First-principles data

Rb27Li5Si32 (space group P1) was studied in HSE, where its cell volume per atom equals 33.7 Å3/atom.
Within r²SCAN, Co8Ge (space group Pmmn) is found to have a cell volume per atom of 11.2 Å3/atom.
rubidium hexafluorotitanate (Rb2TiF6) (space group P-3m1) was studied in r2SCAN+U+rVV10, where its cell volume per atom equals 15.5 Å3/atom.
Ti3Al7 (space group C2/m) was studied in r²SCAN, where its cell volume per atom equals 15.7 Å3/atom.
Within HSE, Cu2SiSe3 (space group Imm2) is found to have a cell volume per atom of 21.0 Å3/atom.
Within r2SCAN+rVV10, Tl8RuP7O16F16 (space group Amm2) is found to have a cell volume per atom of 16.3 Å3/atom.
FeCr2N3 (space group C2/m) was studied in r²SCAN, where its cell volume per atom equals 9.0 Å3/atom.
KIrGe (space group P4/nmm) was studied in r²SCAN, where its cell volume per atom equals 24.1 Å3/atom.
Ir8O (space group R-3m) was studied in r²SCAN, where its cell volume per atom equals 14.1 Å3/atom.
Ca2Ce4HfN8 (space group I4/mmm) was studied in r²SCAN, where its cell volume per atom equals 15.8 Å3/atom.
Within r²SCAN, TiRe3N6 (space group P6_3/mcm) is found to have a cell volume per atom of 10.7 Å3/atom.
Within HSEsol, BeIn15As15Se (space group Cm) is found to have a cell volume per atom of 26.9 Å3/atom.
Within r²SCAN, SmDyAl2O6 (space group Pmn21) is found to have a cell volume per atom of 10.3 Å3/atom.
Ba5In3HfTa3O18 (space group C2/m) was studied in r²SCAN, where its cell volume per atom equals 14.2 Å3/atom.
Gd4Au2O9 (space group Pbcn) was studied in r²SCAN, where its cell volume per atom equals 13.8 Å3/atom. In experiments on it, the volume is 14.50 Å³/atom (diffraction).
BiCu2SbSe2S2 (space group Pmn2_1) was studied in r2SCAN+D4, where its cell volume per atom equals 22.6 Å3/atom.